With PBE, we obtain for PbNi₂F₆ (Fm3̄m) a mean atomic volume of 14.1 Å³ per atom.
With r²SCAN+rVV10, we obtain for KNiF₄ (P2₁/c) a mean atomic volume of 12.9 Å³ per atom.
With r2SCAN, we obtain for BiCuSCl₂ (Cmcm) a mean atomic volume of 21.9 Å³ per atom. Measurements on it find a volume of 21.81 Å³/atom (diffraction).
With r²SCANh, we obtain for Na2LiScO2(N3)2 (C2/m) a mean atomic volume of 11.4 Å³ per atom.
With r2SCAN, we obtain for Cs₂Hg₃Te₄ (P4₂/mcm) a mean atomic volume of 39.1 Å³ per atom.
With r2SCAN, we obtain for Re2Ni2Os (Ama2) a mean atomic volume of 12.8 Å³ per atom.
With r²SCAN+U, we obtain for CrF₃ (chromium(III) fluoride) (P6/mmm) a mean atomic volume of 14.8 Å³ per atom.
With r2SCAN, we obtain for LiVO2 (Fd-3m) a mean atomic volume of 8.7 Å³ per atom.
With r2SCAN, we obtain for K₂AgCl₃F₂ (P4/mmm) a mean atomic volume of 21.9 Å³ per atom.
With r2SCAN, we obtain for Ba₂PbO₄ (barium orthoplumbate) (P4₂/ncm) a mean atomic volume of 17.8 Å³ per atom. In experiments on Ba2PbO4 (I4/mmm), the volume is 17.44 Å³/atom (diffraction).
With r2SCAN, we obtain for Pt₃Hg₂Zn (P4/mmm) (without spin polarization) a mean atomic volume of 16.4 Å³ per atom.
With r2SCAN, we obtain for CaMnGe (Amm2) a mean atomic volume of 21.9 Å³ per atom. When CaMnGe (P4/nmm) is measured, the volume is 21.68 Å³/atom (diffraction).